Simulation summary

[DFT-r2SCAN] cubic perovskite RbHgF3 (Pm-3m): volume = 18.9 A^3/atom; vs experimental value: volume 17.86 Å³/atom (diffraction)
[PET-MAD-S 1.6 (machine-learned potential)] Ga2AlB2As5 (R3m): volume = 19.0 A^3/atom
[DFT-HSE06] Bi2O2Te (I4/mmm), +0.5% uniaxial strain along [110]: volume = 20.1 A^3/atom
[DFT-PBEsol] Ti2CN (P-3m1), P-3m1 configuration, 33% heteroatomic pairs: volume = 9.7 A^3/atom
[PET-OMat-S (machine-learned potential)] dipotassium disulfide (P63/mmc), wurtzite-type initial configuration: volume = 42.9 A^3/atom
[DFT-r2SCAN] InAl4N2P3 (I-4m2): volume = 16.5 A^3/atom
[r2SCAN+D3(BJ)] carbon dioxide (Pnma), at p = 3 GPa: volume = 11.7 A^3/atom; vs experimental value: CO2 (Pa-3) at ambient pressure: volume 14.82 Å³/atom (150 K, diffraction)
[DFT-PBEsol] SrCaLa2Ag2Se6 (Pm): volume = 26.1 A^3/atom
[DFT-PBEsol] CdNi2 (Pnma): volume = 13.0 A^3/atom
[DFT-PBEsol] Ti3PtSi4 (Pm), uniaxial [001] strain of +0.75%: volume = 14.5 A^3/atom
[DFT-PBEsol] CeAu2Ga2 (I4/mmm): volume = 19.6 A^3/atom
[rVV10] C4H5N3Se (P-1), at 1.5 GPa (remark: doubtful: the cell isn't fully relaxed): volume = 10.0 A^3/atom
[MACE-MPA-0 (machine-learned potential)] Zr2V2S7Se (Cm): volume = 21.3 A^3/atom
[PBEsol+D3] C2H4N4 (Cc): volume = 9.1 A^3/atom; vs experimental value: volume 10.35 Å³/atom (296 K, diffraction)
[r2SCAN+D3(BJ)] Ga4Al4Se7S (P3m1), (0001)-plane biaxial strain: +1.5%: volume = 24.8 A^3/atom
[PET-OMAD-S (machine-learned potential)] CuCd2ScTe4 (Aem2): volume = 31.8 A^3/atom
[PET-OMat-S (machine-learned potential)] MgZnC (P-43m): volume = 12.5 A^3/atom
[r2SCAN+D3(BJ)] C4H4GaI3N2 (P-1): volume = 19.5 A^3/atom; vs experimental value: volume 19.56 Å³/atom (123 K, diffraction)
[HISS] Pd3FePt4 (P4/mmm) (remark: doubtful): volume = 14.9 A^3/atom
[DFT-r2SCAN] LiZrPdIn (P4/nmm): volume = 18.5 A^3/atom
[SevenNet-l3i5 (machine-learned potential)] MgCu2ZnO4 (Pmm2), Pmm2 configuration, 67% heteroatomic pairs: volume = 11.3 A^3/atom
[PET-OMat-S (machine-learned potential)] VAu5As (P4/mmm) (remark: not the ground state): volume = 18.9 A^3/atom
[HSE06+D3(BJ)] VMoSe4 (Cm): volume = 18.2 A^3/atom
[PET-OMat-S+D3(BJ) (machine-learned potential)] C14H8S6 (P21/c): volume = 12.9 A^3/atom; vs experimental value: volume 13.42 Å³/atom (298 K, diffraction)
[DFT-HSE06] YScTi2V2Ir4 (C222), (001)-plane biaxial strain: -3%: volume = 17.5 A^3/atom
[PET-MAD-S 1.6 (machine-learned potential)] AlInGa2PSb3 (P1), P1 order with 50% unlike pairs: volume = 28.2 A^3/atom
[PET-OMat-S (machine-learned potential)] Ni5CuGa4 (P4/mmm): volume = 12.1 A^3/atom
[DFT-HSE06] RhAgCu2 (Pmm2): volume = 13.8 A^3/atom
[DFT-PBEsol] InGe3O6H3 (R3m): volume = 13.8 A^3/atom
[SevenNet-l3i5 (machine-learned potential)] Hf3VFe4 (P4/mmm): volume = 14.6 A^3/atom
[DFT-PBEsol] SrCu2O3 (Pmmn), at 5 GPa: volume = 12.4 A^3/atom
[DFT-r2SCAN] AuHg5 (P21/m): volume = 24.3 A^3/atom